First-principles data

* rhombohedral bismuth iron oxide: PBE0 effective isotropic shear modulus μ 35.2 GPa, Young's modulus of a randomly oriented polycrystal 94.1 GPa, polycrystalline Poisson's ratio ν 0.338, elastic constant C11 218 GPa, elastic constant C12 106 GPa, elastic constant C13 31.5 GPa [observed: C11 215 GPa (by acoustic pump-probe spectroscopy, on a single crystal)]
* sphalerite-type cadmium(II) selenide: r2SCAN+D3 a-axis length 6.101 Å [observed: a = 6.05 Å (β (cubic))]
* orthorhombic K4Nb2S11 [Pca21]: r2SCAN-L a-axis length 13.219 Å, unit-cell parameter b 7.456 Å, unit-cell edge length c 18.021 Å [observed: a = 13.107, b = 7.471, c = 17.966 Å (293 K, diffraction, on the paper's own axes)]
* titanium aluminium carbide 312 MAX phase: revTPSS (remark: without LO-TO splitting) highest-frequency Γ mode without LO–TO splitting 671 1/cm [observed: highest zone-centre phonon 663 cm⁻¹ (by Raman scattering)]
* monoclinic Tl2BiP2S7 [C2/c]: PBEsol a-axis length 23.011 Å, unit-cell parameter b 6.627 Å, unit-cell edge length c 18.474 Å, β angle 120.61 degrees
* C15 ZrV2: revTPSS spin moment of vanadium 0.00 μB
* bcc vanadium metal: revPBE spin moment of vanadium 0.00 μB
* tetragonal Zr2Ga [I4/mcm]: MS2 formation energy from the elements -0.5 eV per atom [observed: formation enthalpy -160 kJ/mol, or -0.553 eV per atom (give or take 0.022, by direct synthesis calorimetry)]
* Mn15Si26 [I-42d]: PBE cell volume per atom 12 Å3/atom [observed: volume 12.18 Å³/atom (diffraction)]
* vacancy-ordered double perovskite Rb2SnBr6 [Fm-3m]: HSE06 computed lowest direct bandgap 2.56 eV
* orthorhombic thallium tetrathiophosphate (Tl3PS4) [Pnma]: OFR2 cell volume per atom 26 Å3/atom [observed: volume 26.53 Å³/atom (diffraction)]
* orthorhombic EuBiW2O9 [Pnma]: revPBE formation energy from the elements -2.0 eV per atom
* sinoite (disilicon dinitride oxide): rev-vdW-DF2 cell volume per atom 12 Å3/atom [observed: volume 11.81 Å³/atom (diffraction)]
* zincblende copper monochloride: vdW-DF-cx elastic constant C33 65.8 GPa, elastic constant C44 10.5 GPa, elastic constant C66 10.5 GPa [observed: C44 15.7 GPa (cubic ZnS structure)]
* trigonal magnesium dibromide (MgBr2) [P-3m1]: vdW-DF3-opt2 a-axis length 3.835 Å, unit-cell edge length c 6.206 Å [observed: a = 3.818, c = 6.202 Å (hexagonal)]
* sulvanite Cu3VS4: r2SCAN (remark: the highest polar mode's) TO(Γ) frequency 450 1/cm
* TiS3 [P21/m]: vdW-DF-cx formation energy from the elements -1.1 eV per atom
* tetragonal Ti2Ag [I4/mmm]: PET-MAD (a learned potential that was trained on r2SCAN), at its own relaxed structure and not DFT's cell volume per atom 17 Å3/atom
* fluorite uranous oxide: r2SCAN+D4 effective isotropic shear modulus μ 88.3 GPa, Young's modulus of a randomly oriented polycrystal 231 GPa, polycrystalline Poisson's ratio ν 0.310, elastic constant C11 375 GPa, elastic constant C12 116 GPa, elastic constant C13 116 GPa [observed: shear modulus 83 GPa (293 K), Young's modulus 192.9 GPa (ceramic, 298 K, sample density 10.37 g/cm3), Poisson's ratio 0.319 (cubic, polycrystal, 293 K), C11 389 GPa (uraninite, 298 K), C12 121 GPa (fluorite, single crystal)]
* α-germanium(II) selenide: LDA a-axis length 10.594 Å, unit-cell parameter b 3.823 Å, unit-cell edge length c 4.222 Å [observed: a = 4.44, b = 3.86, c = 10.81 Å (orthorhombic layered, on the paper's own axes)]
* LaIn3 [Pm-3m]: HSE06+D3 Debye characteristic temperature 244 K [observed: Debye temperature 168.5 K (calorimetric, from lattice specific heat above 20 K)]
* alpha-diplatinum silicide: SCAN cell volume per atom 15 Å3/atom [observed: volume 15.49 Å³/atom (diffraction)]
* shcherbinaite (divanadium pentoxide): PBE+U computed band-gap energy 2.3 eV [observed: optical gap 2.08 eV (orthorhombic Pmmn, powder, 300 K, UV-vis diffuse reflectance)]
* zircon lutetium vanadate: BLYP maximum Gamma-point phonon wavenumber with the LO-TO correction 911 1/cm